DFT results

At the r²SCAN level, SrMg2InSn in I4mm (+1.8% shear strain between [110] and [001]) (remark: without LO-TO splitting) shows a top zone-centre optical mode of 235 cm^-1. According to GGA-PBEsol, Al₂AsSb in No. 156 (biaxially strained by -3.6% in the (101̄0) plane) (remark: without LO-TO splitting) has a top zone-centre optical mode of 375 cm^-1. At the r2SCAN+D3(BJ) level, Hf3ZrS8 in P-3m1 (remark: without LO-TO splitting) shows a top zone-centre optical mode of 336 cm^-1. At the HSE level, LaLuS₂ in No. 166 (remark: without LO-TO splitting) shows a top zone-centre optical mode of 293 cm^-1. At the AM05 level, MgSiPBi in No. 24 (remark: without LO-TO splitting) shows a top zone-centre optical mode of 427 cm^-1. At the HSE level, Ag₂HgGeS₄ in No. 121 (remark: without LO-TO splitting) shows a top zone-centre optical mode of 381 cm^-1. At the r²SCAN level, CuF3 in P6322 (-1% biaxial strain in the (10-10) plane) (remark: without LO-TO splitting) shows a top zone-centre optical mode of 544 cm^-1. At the GGA-PBEsol level, HgCd3S2Se2 in Pmm2 (remark: without LO-TO splitting) shows a top zone-centre optical mode of 269 cm^-1. At the HSE level, Ba2Ga in I4/mcm (remark: without LO-TO splitting) shows a top zone-centre optical mode of 101 cm^-1. According to MACE-MPA-0 (machine-learned potential), Li₅CuO₄ in No. 12 (remark: without LO-TO splitting) has a top zone-centre optical mode of 582 cm^-1. According to GGA-PBEsol, V₂CSb in No. 194 (remark: without LO-TO splitting) has a top zone-centre optical mode of 671 cm^-1. According to rVV10, BiSBr (bismuth thiobromide) in No. 156 (remark: without LO-TO splitting) has a top zone-centre optical mode of 243 cm^-1. In the lab, BiSBr (Pnma) shows a highest zone-centre phonon of 287 cm⁻¹ (at room temperature, by Raman spectroscopy, on crystals). At the rVV10 level, Pt3TeSSe4 in P3m1 (+2% biaxial strain in the (0001) plane, other dimensions held) (remark: without LO-TO splitting) shows a top zone-centre optical mode of 259 cm^-1. According to HSE, Cr₃N in No. 182 (biaxially strained by -1.5% in the (0001) plane) (remark: without LO-TO splitting) has a top zone-centre optical mode of 697 cm^-1. At the GGA-PBEsol level, CaCu5-type SrPt₅ (biaxially strained by -1.2% in the (101̄0) plane) (remark: without LO-TO splitting) shows a top zone-centre optical mode of 220 cm^-1. At the GGA-PBEsol level, BaGa₄Ge₃ in No. 123 (remark: without LO-TO splitting) shows a top zone-centre optical mode of 219 cm^-1. At the GGA-PBEsol level, NbO (niobium(II) oxide) in No. 129 (remark: without LO-TO splitting) shows a top zone-centre optical mode of 502 cm^-1. According to GGA-PBEsol, MgHgSe₂ in No. 122 (-2% uniaxial strain parallel to [001]) (remark: without LO-TO splitting) has a top zone-centre optical mode of 281 cm^-1. At the HSE level, Ta2V3 in Fmmm (remark: without LO-TO splitting) shows a top zone-centre optical mode of 271 cm^-1. At the MACE-MPA-0 (machine-learned potential) level, MgCdO₂ in No. 160 (remark: without LO-TO splitting) shows a top zone-centre optical mode of 532 cm^-1. At the rVV10 level, YFI₂ in No. 194 (biaxially strained by +1.5% in the (112̄0) plane) (remark: without LO-TO splitting) shows a top zone-centre optical mode of 280 cm^-1. According to SG4, NbSi₂ (niobium disilicide) in No. 63 (remark: without LO-TO splitting) has a top zone-centre optical mode of 448 cm^-1. According to PET-OMat-S (machine-learned potential), BeCdGe₂As₄ in No. 82 (remark: without LO-TO splitting) has a top zone-centre optical mode of 465 cm^-1. According to MACE-MPA-0 (machine-learned potential), YNi₂Ga₂C in No. 123 (remark: without LO-TO splitting) has a top zone-centre optical mode of 405 cm^-1.